First-principles data

compound; symmetry; system; theory; computed Eg^dir [eV]; observed
orthorhombic Ca₂BaF₆; Immm; -; HSE06 hybrid DFT; 9.000; -
Ruddlesden-Popper barium orthostannate; -; uniaxial strain ∥ [100]: +4.5%; HSE06 hybrid DFT; 4.555; -
cubic AlAuHf; F-43m; (001) plane strained biaxially by +1%; HSE06 hybrid DFT; 1.056; -
tetragonal InLaOSe₂; P4/nmm; -; HSE06 hybrid DFT; 1.862; -
rhombohedral IrRbSe₂; R-3m; -; WC; 1.001; -
monoclinic Zn₂CaCs₂Se₃S; Cm; constrained to the Cs₂SrZn₂Se₃S lattice; HSE06 hybrid DFT; 2.841; -
rhombohedral InBP₂; R3m; uniaxial strain ∥ [1-100]: -1.2%; HSE06 hybrid DFT; 0.863; -
cubic aluminum nitride; Fm-3m; pressure: 15 GPa; GLLB-SC; 9.040; AlN (F-43m): smallest direct gap = 5.93 eV (film, spectroscopic ellipsometry)
tetragonal AgRbBr₂; P4/nmm; -; DD-r2SCANH; 4.999; -
orthorhombic MoMg₃N₄; Pmn2₁; -; HISS+SOC; 5.067; -
tetragonal TlCs₄F₅; I4; -; HISS; 6.438; -
rhombohedral ZnBeS₂; R3m; (0001) plane strained biaxially by +1.6%; HSE06 hybrid DFT; 4.453; -